Simulation summary

Crystal & Symmetry & System & Method & Remark & Theoretical lowest direct bandgap [eV] & measured \\
\hline
CdHgI4 & P-4m2 & - & PBE+D3(BJ) & - & 1.454 & - \\
TiTe2 & - & sheet & HSEsol & - & 0.960 & - \\
SbAl2PAs2 & Cm & - & HSE06@PBE & - & 1.504 & - \\
Sr$_2$BiTaO$_6$ & Amm2 & biaxially strained by +2% in the (010) plane & LAK & - & 1.766 & - \\
rutile SnO2 & P42/mnm & - & PBE & - & 0.913 & band gap 3.6 eV (300 K, optical) \\
t-HfO$_2$ & - & -3.6% biaxial strain parallel to (001), zero out-of-plane strain & HSE06@PBE & - & 6.569 & unstrained HfO2 (monoclinic, P21/c): smallest direct gap 5.61 eV (powder, 300 K, diffuse reflectance) \\
Cs2NaAlCl6 & Fm-3m & - & PBEsol & - & 4.077 & - \\
Li4Cl3Br & Cmmm & -3% uniaxial strain along [100], other dimensions held & LDA & - & 5.328 & - \\
Ga$_3$NO$_3$ & R-3m & - & PBE+D3(BJ) & - & 1.746 & - \\
β-GaSe & P63/mmc & - & HSE06 & - & 1.746 & smallest direct gap 1.97 eV (powder, diffuse reflectance) \\
SnS & Pnma & -0.8% biaxial strain in the (010) plane & HSE06 & doubtful: the k-points may have missed a band edge, or a crossing of bands & 1.332 & unstrained SnS (alpha-SnS, orthorhombic Pnma): smallest direct gap 1.3 eV (single crystal, 300 K, spectroscopic ellipsometry) \\
ZnCdSeTe & P3m1 & - & PBE0@PBE & - & 1.642 & - \\